Computed values

[PBEsol+U] CaTiF₆ [Fm3̄m]: cell volume per atom = 17.5 Å3/atom [measured: CaTiF6 (R-3m): volume 16.99 Å³/atom (diffraction)]
[r2SCAN] Zr₃TiSb₄ [P6̄m2], P6̄m2-ordered, unlike-pair fraction 0%: cell volume per atom = 24.2 Å3/atom